Calculations on purple plague (AuAl2) (-1% (111) biaxial strain) with HSE06 yield an average volume per atom of 18.0 Å³ per atom. When unstrained AuAl2 (Fm-3m) is measured, the volume is 18.00 Å³/atom (diffraction).
Calculations on the Gd-Y-Ir-Ga compound GdYIr3Ga in R3m with r²SCAN yield a density of states within about 0.2 eV of the Fermi energy of 0.519 states/eV per atom, an electron spin polarization in an energy window around EF of 3.06 %, an isotropic shear modulus μ (Hill approximation) of 64.54 GPa, a Young's modulus (Voigt–Reuss–Hill average) of 172.2 GPa, a second-order elastic constant C11 of 293.2 GPa and a second-order elastic constant C12 of 102.9 GPa.
With PBEsol, we obtain for Na7NbO6 in R3 a lowest zone-center optical phonon frequency (negative if imaginary) of 70.53 1/cm, a mean high-frequency relative permittivity of 3.454, a static refractive index n(0) averaged over directions of 1.858 and a double refraction (ne − no) of -0.025.
Calculations on La4IrZn3 in P4/mmm with HSE06 yield a bulk modulus of 59 GPa.
With HISS, we obtain for the calcium scandium zirconium oxide CaSc2ZrO6 in R3 a calculated E_gap of 7.04 eV.
With PBEsol, we obtain for the barium palladium oxide BaPdO3 in C2/m an enthalpy of formation of -1.56 eV/atom.
Calculations on MgSe in R3m (+0.8% uniaxial strain along [1-100]) with r²SCAN yield a calculated direct band gap of 3.321 eV. Experimentally, unstrained MgSe (zincblende, F-43m) has a band gap of 4.0 eV.
With HSE06+BSE, we obtain for KLi2BN2 in I4/mmm a lowest direct exciton binding energy of 0.938 eV and a BSE refractive index at 589 nm of 1.964.
With r²SCAN, we obtain for LiIBr2 in P63/mmc (uniaxial strain ε = -2% along [1-100]) an average transverse strain of 0.447 %.
With r²SCAN, we obtain for Zr3IrCoNiAl3 in P-6 a basal-plane resistivity due to electron-phonon scattering at room temperature of 123.5 uOhm cm, a phonon resistivity ρph parallel to c at room temperature of 15.89 uOhm cm, an EPC constant λ of 0.349 and an electron MFP at room temperature of 5.016 nm.
With r²SCAN, we obtain for SiS2 (silicon disulfide) in Pna21 a lattice parameter along the a axis of 5.886 Å, a cell parameter along the b axis of 7.792 Å, a cell parameter along the c axis of 5.797 Å, a crystal density of 2.304 g/cm3 and an average nearest-neighbour interatomic distance of 2.129 Å. Experiment gives SiS2 (orthorhombic, Ibam) a density of 2.04 g/cm³.
Calculations on NaAgS in Cmme with r²SCAN yield a hole effective mass mh* harmonically averaged over directions of 0.788 m_0.